First-principles data

1. RuTiCa2O6 (I4/m): DFT (PBE) formation energy -2.5 eV/atom
2. δ-MoN (P63mc), -0.8% biaxial strain in the (0001) plane: r2SCAN meta-GGA strain normal to the (0001) plane 0.479 %
3. NiFeO2 (P4/mmm), under biaxial strain of -0.75% in the (001) plane: r2SCAN+rVV10 density of states within about 0.2 eV of the Fermi level 0.632 states/eV per atom, mean Fermi velocity 1.470 10⁵ m/s, spin polarisation near the Fermi level -99.98 %, largest spin moment on one atom 3.785 μB
4. NbHfSr2O6 (P4/mmm): DFT (PBEsol) volume 13 Å³/atom
5. Sn2Cs2Cl3Br3 (P4mm), -0.8% [100] uniaxial strain: HSE06@PBE calculated band gap 1.1 eV; vs experiment: unstrained CsSnCl1.5Br1.5 (alloy, Pm-3m): band gap = 2.26 eV (diffuse reflectance)
6. trigonal Te (P3121), under biaxial strain of -1.5% in the (11-20) plane: DFT-LDA calculated band gap 0.0 eV; vs experiment: unstrained Te (P3121): band gap = 0.33 eV (298 K)
7. ordered Hf0.25Ti0.75O2 (Immm), +1% [010] uniaxial strain: MACE-MPA-0+D3(BJ) (machine-learned potential) energy relative to the unstrained cell 1.313 meV/atom, uniaxial stress, positive in tension 3.791 GPa
8. Zr3TiO8 (P4/mmm): DFT-LDA calculated smallest direct gap 1.512 eV